How well do first-principles methods describe Ba3Al2Si2 (Immm)?

### Volume
| source | value | notes |
|---|---|---|
| vdW-DF-C09 | 30.43 Å³/atom | calculated |
| PET-OMAD-S (machine-learned potential) | 30.21 Å³/atom | calculated |
| r2SCAN meta-GGA | 31.61 Å³/atom | calculated |
| PBE+D3 | 30.85 Å³/atom | calculated |
| DFT (PBEsol) | 30.31 Å³/atom | calculated |
| r2SCAN+rVV10 | 31.2 Å³/atom | calculated |
| DFT (PBE) | 31.51 Å³/atom | calculated |
| MACE-MPA-0 (machine-learned potential) | 31.34 Å³/atom | calculated |
| DFT-LDA | 29.33 Å³/atom | calculated |
| PET-MAD-S 1.6 (machine-learned potential) | 31.45 Å³/atom | calculated |
| measured | 29.86 Å³/atom | diffraction |